DFT results

DFT-PBEsol gives Au3Cd [P63/mmc] a volume per atom of 17.5 A^3/atom. Experiment gives Au3Cd (P4/mmm) a volume of 17.46 Å³/atom (diffraction).
DFT-r2SCAN predicts that RbSb₂PO₁₂S₂ [P1̄] has a volume per atom of 14.7 A^3/atom.